First-principles data

Crystal	Space group	Case	Theory	Remark	Result	measured
magnesium antimonate	P-31m, trigonal	-	DFT (PBE)	-	net magnetization 0.00 μB per atom	-
LiPdF<sub>4</sub>	I4<sub>1</sub>md, tetragonal	-	DFT (r2SCAN)	-	formation energy -2.05 eV per atom	-
RuSbAs	P2<sub>1</sub>/c, monoclinic	-	DFT (r2SCAN)	-	density 8.62 g/cc; energy relative to competing phases 20 meV atom⁻¹; cohesion energy 4.25 eV per atom	RuSbAs (loellingite, Pnnm): density = 8.45 g/cm³ (298 K)
Ta<sub>3</sub>C<sub>2</sub>	Cmcm, orthorhombic	-	DFT (r2SCAN)	-	formation energy -0.51 eV per atom	-
CrAu2	C2/m	-	DFT (r2SCAN)	-	atomic volume 16.7 Å³ per atom	-
lead monoxide	P2<sub>1</sub>3, cubic	-	hybrid DFT (HSE06)	-	computed minimum direct band gap 3.22 eV	PbO (P4/nmm): smallest direct gap = 2.84 eV (300 K, optical absorption)
CrMoO<sub>4</sub>	Pc, monoclinic	-	r2SCAN+U	-	computed minimum direct band gap 0.58 eV	-
Pd<sub>2</sub>SeS<sub>3</sub>	Cc, monoclinic	-	r2SCAN+rVV10	-	computed band gap E<sub>g</sub> of an isolated single layer 1.42 eV	-
β-beryllia	-	-	derived from r2SCAN and from AFQMC on cohesion (with the RPA's size correction)	-	volume-normalised AFQMC cohesive energy 0.869 eV/Å³	-
NaSmAu4	F-43m	-	DFT (r2SCAN)	-	atomic volume 20.5 Å³ per atom	-
LiFe(CN<sub>2</sub>)<sub>2</sub>	Pnnm, orthorhombic	-	PBE, unrelaxed	-	mean altermagnetic splitting ⟨ΔE⟩ (GGA-PBE) 0.083 eV; max. AM spin splitting (DFT-PBE) 0.46 eV; PBE current spin polarization along the optimal direction 31 %; maximum local magnetic moment (PBE) 3.35 μB	-
YbSb₂O₄Cl	Pnc2	-	DFT (r2SCAN)	-	formation energy -2.08 eV per atom	-
Be3Al2Si5C8	R3m	-	DFT-LDA	-	density 3.10 g/cc	-
Ag2CoCrO4	P-3m1	-	r2SCAN+U	-	atomic volume 11.4 Å³ per atom	-
GdY<sub>3</sub>O<sub>6</sub>	P-1, triclinic	-	DFT (PBE)	-	maximum local magnetic moment 6.78 μB; μ_0M_s 0.00 T; FM stabilisation energy against the most favourable competing order -4 meV per magnetic atom	-
Al2ReO3(CN)3	R3	-	DFT (PBEsol)	-	net magnetization 0.00 μB per atom	-
PbHgF<sub>4</sub>	I4<sub>1</sub>/amd, tetragonal	-	r2SCAN+rVV10	-	G 14 GPa; Young's modulus (Y) 40 GPa	-
FeRh<sub>2</sub>Cu	Fm-3m, cubic	-	DFT (r2SCAN)	-	formation energy -0.09 eV per atom	-
BiAsSe<sub>3</sub>	R3m, rhombohedral	-	rev-vdW-DF2	-	vacuum potential step across an isolated monolayer 0.06 eV	-
Ir<sub>3</sub>Se<sub>3</sub>BrCl<sub>2</sub>	P-1, triclinic	-	r2SCAN+rVV10	-	atomic volume 21.5 Å³ per atom	-
GdUPt2	Amm2	-	DFT (r2SCAN)	-	net magnetization 0.00 μB per atom	-
Ca<sub>2</sub>CoRuO<sub>6</sub>	C2/m, monoclinic	-	r2SCAN+U+rVV10	-	density 5.20 g/cc; energy relative to competing phases 27 meV atom⁻¹	-
Mg<sub>7</sub>Al<sub>2</sub>O<sub>10</sub>	P2/m, monoclinic	-	r2SCANh	-	net magnetization 0.00 μB per atom	-
potassium tetrafluoroferrate(III)	Cmcm, orthorhombic	-	hybrid DFT (HSE06)	-	net magnetization 0.00 μB per atom	-
Mn<sub>3</sub>Ge<sub>2</sub>Sb	Cmcm, orthorhombic	-	DFT (r2SCAN)	-	formation energy -0.15 eV per atom	-
Sc<sub>2</sub>V<sub>5</sub>O<sub>8</sub>	P2, monoclinic	-	r2SCAN+U	the magnetic order is undecided	net magnetization 0.00 μB per atom	-
TiCoGe	P-62m, hexagonal	-	DFT (PBE)	-	net magnetization 0.00 μB per atom	-
Ca2CdAsP	Cmc21	-	DFT (r2SCAN)	-	formation energy -1.11 eV per atom	-
K2NiC2	P-3m1	-	r2SCAN+rVV10	-	net magnetization 0.00 μB per atom	-
YPt2In	R-3m	no spin	DFT (r2SCAN)	-	G 37 GPa; Young's modulus (Y) 98 GPa	-
CaBeH<sub>4</sub>	I4<sub>1</sub>/a, tetragonal	-	hybrid DFT (HSE06)	-	computed band-gap energy 4.00 eV	-
SbB2O4F	P1	-	r2SCANh	-	computed band-gap energy 4.89 eV	-